Task: estimate the SevenNet-l3i5 (machine-learned potential) result for hexagonal CdTe.
Answer: V/N 36.4 Å³ per atom
In the lab, CdTe (F-43m) shows a volume of 34.01 Å³/atom (diffraction).

Q: What does HSE06 hybrid DFT give for MgSb₂O₆ in P4̄2₁m?
A: The theoretical min. direct gap is 1.759 eV.
Experimentally, MgSb2O6 (P42/mnm) has an optical gap of 4.3 eV (powder, optical).

Task: estimate the DFT-LDA result for ScGa₂AlN₄ in P3m1 (biaxially strained by +1.2% in the (0001) plane).
Answer: harmonic average of the effective mass of holes over crystal directions 0.685 m₀

Task: estimate the PBE0 result for NaBrF in I4/mmm.
Answer: theoretical band gap 2.73 eV